First-principles data

pyrite-type OsSe<sub>2</sub> / DFT (PBE) / formation energy from the elements -0.17 eV atom⁻¹; vs expt.: formation enthalpy -120.1 kJ/mol (298.15 K)
half-Heusler SnNiHf, with r2SCAN cell and atomic positions / RPA (remark: from white Sn) / formation energy from the elements -0.69 eV atom⁻¹
cubic Lu<sub>2</sub>O<sub>3</sub> / PBE+D3 / atomic volume 14.0 Å3/atom; vs expt.: volume 14.04 Å³/atom (diffraction)
spinel Cr<sub>2</sub>CdSe<sub>4</sub> / HSE06+D3 (remark: D3 may have made this false) / total (electronic + ionic) dielectric constant 10.8; vs expt.: static permittivity 10.28 (spinel, 300 K)
orthorhombic LiClO<sub>4</sub> (Pnma, orthorhombic) / LAK / atomic volume 11.5 Å3/atom; vs expt.: volume 12.05 Å³/atom (diffraction)
orthorhombic ZnGeN<sub>2</sub> / PBE+D3 / formation energy from the elements -0.25 eV atom⁻¹
ThCr2Si2-type Pd<sub>2</sub>LaAs<sub>2</sub> / optB86b-vdW / P-wave velocity 4.35 km/s / shear-wave speed 2.12 km/s / Debye temperature 262 K; vs expt.: Debye temperature 261 K (calorimetric, low-temperature specific heat)
crocoite (CrPbO<sub>4</sub>) / HSE06+D3 (remark: D3 may have made this false) / length of lattice vector a 6.756 Å / b-axis lattice constant 7.385 Å / c-axis length 8.688 Å / angle β between lattice vectors a and c 127.34 °; vs expt.: b = 7.434 Å (290 K, time-of-flight neutron powder diffraction, on the paper's own axes)
HgF2 (Fm-3m) / optB88-vdW / calculated E<sub>gap</sub> 0.88 eV
CdI2-type VCl2 (P-3m1) / DFT (PBE) (remark: in its own antiferromagnetic order) / net magnetic moment μ 0.00 μB/atom
cubic SiI<sub>4</sub> (Pa-3, cubic) / r2SCAN+D4 / formation energy from the elements -0.41 eV atom⁻¹; vs expt.: formation enthalpy -45.3 kcal/mol (298 K)
tetragonal Na<sub>3</sub>SbS<sub>4</sub> / optB86b-vdW (remark: without LO-TO splitting) / highest optical phonon frequency at Γ 373 cm-1
pyrophanite (TiMnO<sub>3</sub>) (R-3, rhombohedral) / HSEsol (remark: in its own antiferromagnetic order) / net magnetic moment μ 0.00 μB/atom
α-BeH2 (Ibam) / r2SCANh / length of lattice vector a 4.102 Å / b-axis lattice constant 8.948 Å / c-axis length 7.631 Å; vs expt.: a = 4.16, b = 9.082, c = 7.707 Å (diffraction, on the paper's own axes)
monoclinic Hg<sub>3</sub>Tl<sub>2</sub>S<sub>4</sub> (C2/c, monoclinic), r2SCAN+rVV10 optimized structure / r2SCAN+rVV10 with independent particles and HSE06's gap, where absorption reaches 1 per μm (remark: by direct transitions alone, 0.14 eV above the indirect gap) / calculated optical bandgap 2.46 eV; vs expt.: optical gap 2.05 eV (at an unstated temperature)
monoclinic Tl<sub>2</sub>Te<sub>3</sub> (Cc, monoclinic) / DFT (r2SCAN) / formation energy from the elements -0.21 eV atom⁻¹; vs expt.: Tl2Te3 (C2/c): formation enthalpy -90.2 kJ/mol (at 298 K, by electromotive force measurements)
BaLa2In2Se7 (Pbam) / DFT (r2SCAN) / formation energy from the elements -1.71 eV atom⁻¹
Ba2YInTe5 (Cmc21) / r2SCAN0 / length of lattice vector a 4.551 Å / b-axis lattice constant 20.420 Å / c-axis length 14.319 Å; vs expt.: a = 4.514, b = 20.087, c = 14.093 Å (153 K, diffraction, on the paper's own axes)
tetragonal Au<sub>2</sub>Hf (I4/mmm, tetragonal) / DFT (PBE) / net magnetic moment μ 0.00 μB/atom
ThSi2-type USi<sub>2</sub> / r2SCANh / formation energy from the elements -0.56 eV atom⁻¹; vs expt.: formation enthalpy -131 kJ/mol (direct-reaction calorimetry)
hexagonal Mo<sub>3</sub>Zn<sub>2</sub>O<sub>8</sub> (P6<sub>3</sub>mc, hexagonal), based on the r²SCAN + U crystal structure / HSE06 with spin-orbit coupling / calculated E<sub>gap</sub> 2.91 eV; vs expt.: band gap 1.75 eV (polar hexagonal A2Mo3O8 (kamiokite type), single crystal, optical transmittance)
cubic TiCaO<sub>3</sub> / DFT (r2SCAN) / atomisation energy per atom 6.43 eV atom⁻¹
cubic Al<sub>2</sub>Mg<sub>3</sub>Si<sub>3</sub>O<sub>12</sub> (Ia-3d, cubic) / LAK / formation energy from the elements -3.09 eV atom⁻¹; vs expt.: formation enthalpy -6286.5 kJ/mol (pyrope, 298.15 K)
antifluorite Na<sub>2</sub>O / PET-OMat (a learned potential that was trained on PBE), at its own relaxed structure and not DFT's / formation energy from the elements -1.22 eV atom⁻¹; vs expt.: formation enthalpy -99.4 kcal/mol (anti-fluorite, 298 K)
tetragonal Au<sub>2</sub>Tm (I4/mmm, tetragonal) / AM05 / atomic volume 19.5 Å3/atom; vs expt.: volume 19.69 Å³/atom (diffraction)
A-type Ce<sub>2</sub>O<sub>3</sub> / rev-vdW-DF2 / calculated E<sub>gap</sub> 0.00 eV; vs expt.: band gap 2.4 eV (optical measurement)
beta-PbF<sub>2</sub> / BEEF-vdW / calculated E<sub>gap</sub> 4.61 eV; vs expt.: band gap 5.0 eV (cubic)
tetragonal MoBaO<sub>4</sub>, with r2SCAN cell and atomic positions / LC-ωPBE / calculated E<sub>g</sub>^dir 11.17 eV; vs expt.: optical gap 4.5 eV (scheelite, powder, ball-milled 5 h at 500 rpm, crystallite size 24 nm, UV-Vis absorption)
hexagonal Ni<sub>12</sub>Yb<sub>2</sub>P<sub>7</sub> (P-6, hexagonal) / BLYP / length of lattice vector a 9.220 Å / c-axis length 3.767 Å; vs expt.: a = 9.051, c = 3.658 Å (diffraction)
beryl (Al<sub>2</sub>Be<sub>3</sub>Si<sub>6</sub>O<sub>18</sub>) / AM05 / polycrystalline shear modulus G 72.8 GPa / polycrystalline Young's modulus E 192 GPa / isotropic Poisson's ratio 0.317 / second-order elastic constant C<sub>11</sub> 291 GPa / second-order elastic constant C<sub>12</sub> 125 GPa / second-order elastic constant C<sub>13</sub> 117 GPa; vs expt.: shear modulus 79.2 GPa (beryl, single crystal, 298 K), Poisson's ratio 0.306 (beryl, single crystal, 298 K, sample of density 2.724 g/cm3, Hill average from single-crystal elastic constants, ultrasonic pulse), C11 304.2 GPa (beryl, single crystal, 298 K), C12 128.9 GPa (hexagonal, single crystal, 298 K), C13 114.5 GPa (beryl, single crystal, 298 K)
Na2Ti3O7 (P21/m) / DFT (r2SCAN) / atomisation energy per atom 6.03 eV atom⁻¹
orthorhombic Rb<sub>4</sub>GeP<sub>4</sub>Se<sub>12</sub> (Pca2<sub>1</sub>, orthorhombic) / HSEsol / atomic volume 30.6 Å3/atom; vs expt.: volume 30.18 Å³/atom (293 K, diffraction)